DFT results

Ba3Ti2O7 (space group Imm2) (-2% biaxial strain in the (010) plane) was studied in SG4, where its me* equals 0.60 m0. KCu₃S₂ (space group R3̄m) was studied in MACE-MPA-0 (machine-learned potential), where its E_form equals -0.31 eV atom⁻¹. Within DFT (PBEsol), Cd₇Se₃Te₄ (space group R3m) is found to have a volume per atom of 31.7 Å³ per atom. Within DFT-LDA, CaAg₆Ge₂ (space group P4/mmm) (-2% biaxial strain parallel to (001)) is found to have a N(E) within ~0.2 eV of EF of 0.325 states/eV per atom. FeN₃O₃Br (space group P6₃mc) (P = 2 GPa) was studied in DD-r2SCANH, where its theoretical bandgap energy equals 3.62 eV. CrPd₁₂ (space group Im3̄) was studied in PET-OMat-S (machine-learned potential) (remark: not the ground state; without LO-TO splitting), where its top zone-centre optical mode equals 212 cm⁻¹. Within r2SCAN meta-GGA, LiLuPtGe (space group F-43m) (on the lattice of LiLuNiGe) is found to have a theoretical lowest direct bandgap of 1.597 eV. Within r2SCAN meta-GGA, Ti₇CoCu₈ (space group Pmm2) (+3% strain applied along the [001] axis) is found to have a unit-cell edge length a of 3.058 Å, a lattice parameter b of 12.07 Å, a unit-cell parameter c of 5.995 Å, a density of 6.771 g/cm3, an avg. NN distance rNN of 2.527 Å and a minimum first-shell coordination distance d_min of Co of 2.434 Å. Within r2SCAN+D3(BJ), LuSbO4 (space group P21/c) is found to have a volume per atom of 12.0 Å³ per atom. ZrVCu₂Ga₄ (space group P4mm) (-3% strain applied along the [100] axis) was studied in r2SCAN meta-GGA, where its N(E) within ~0.2 eV of EF equals 0.522 states/eV per atom, its strain energy equals 6.364 meV per atom and its σ (uniaxial, tension positive) equals -4.330 GPa. Within PBE0, In₂VF₆ (space group C2/m) (FM) is found to have a largest on-site spin moment of 1.011 μB. Within r2SCAN meta-GGA, Ti₂Co₄CuAg (space group P4/mmm) (P = 10 GPa) (remark: doubtful) is found to have a N(E) within ~0.4 eV of EF of 0.435 states/eV per atom, a spin polarization P close to the Fermi level of -66.37 % and a largest on-site spin moment of 1.105 μB. Within v2-sregTM, GaAl3BN5 (space group Cm) (remark: doubtful) is found to have a hole effective mass (harmonic mean over directions) of 0.670 m0. KVF₂Cl₂ (space group P4/mmm) was studied in r2SCAN meta-GGA, where its net spin moment equals 0.33 μ_B/atom. Hf₂FeSi (space group Cmcm) was studied in r2SCAN+rVV10, where its net spin moment equals 0.17 μ_B/atom. NaMnSi₂O₆ clinopyroxene (magnetic moments reversed on every other (001) plane) was studied in DFT (PBEsol), where its volume per atom equals 10.6 Å³ per atom. In experiments on NaMnSi2O6 (C2/c), the volume is 10.60 Å³/atom (diffraction).